First-principles data

Formula	Symmetry	System	Theory	Result	observed
LiMoPO	Pmma	+2.4% biaxial strain in the (100) plane, other dimensions held	revTPSS	mean density of states in a window of roughly ±0.2 eV centred on E_F 0.632 states/eV per atom	-
Ti₅Ga₃	Cmmm	-	TM	mean density of states in a window of roughly ±0.2 eV centred on E_F 0.902 states/eV per atom	-
KCoBr₃	P6₃/mmc	spins ferromagnetic	DFT (PBEsol)	mean density of states in a window of roughly ±0.2 eV centred on E_F 0.925 states/eV per atom; spin polarisation in the vicinity of the Fermi level -62.76 %; largest atomic spin magnetic moment 2.250 μB	-
cobalt	Fm-3m	-2% uniaxial strain along [001]	HSE06 hybrid DFT	mean density of states in a window of roughly ±0.2 eV centred on E_F 0.431 states/eV per atom; spin polarisation in the vicinity of the Fermi level -54.03 %; largest atomic spin magnetic moment 1.976 μB	Co (cubic close-packed (fcc), nanocrystalline, Fm-3m): ordered moment 1.8 μB (film, 21.6 nm, for Co, 300 K, SQUID magnetometry)
Lu₃PbC	Pm-3m	-	HSE06 hybrid DFT	mean density of states in a window of roughly ±0.2 eV centred on E_F 0.347 states/eV per atom	-
Pd₄Si	P4/nmm	-	GAM	mean density of states in a window of roughly ±0.2 eV centred on E_F 0.381 states/eV per atom	-
TaPtSe₄	P-3m1	-	DFT-LDA	mean density of states in a window of roughly ±0.2 eV centred on E_F 0.386 states/eV per atom	-
Ag₇Al	P-1	-	WC	mean density of states in a window of roughly ±0.2 eV centred on E_F 0.279 states/eV per atom	-